First-principles data

DD-r²SCANH predicts that 10H-SiC in P3m1 (+1% biaxial strain in the (10-10) plane) has a theoretical smallest direct gap of 4.441 eV. As measured, unstrained SiC (3C, F-43m) has a smallest direct gap of 6.0 eV (298 K).

DFT (r2SCAN) gives cubic Ag3AsO4 in P-43n (+2% biaxial strain in the (001) plane) (remark: doubtful: the gap is so narrow that the bands may be crossed or inverted) a theoretical smallest direct gap of 0.207 eV. Measurements on Ag3AsO4 (P-43n) find an optical gap of 1.55 eV (from a Tauc plot for direct transitions, at an unstated temperature, by diffuse reflectance, on a powder).

HISS predicts that tetragonal Ga3B4P7 in I-4m2 has a theoretical smallest direct gap of 1.466 eV.

GW (G0W0@HSE06) gives Pb3ZnSTe3 in R3m a theoretical smallest direct gap of 1.729 eV.

hybrid DFT (HSE06) predicts that trigonal Cd3Zn5S5Se3 in P3m1 has a theoretical smallest direct gap of 2.118 eV.

DFT (PBEsol) predicts that rhombohedral ZnInAsSe in R3m (remark: doubtful: the gap is so narrow that the bands may be crossed or inverted) has a theoretical smallest direct gap of 0.053 eV.

revM06 gives CuInTe2 in I-42d a theoretical smallest direct gap of 2.508 eV. As measured, it has a band gap of 1.06 eV.

N12-SX predicts that tetragonal TiSiC2 in P-4m2 has a theoretical smallest direct gap of 1.754 eV.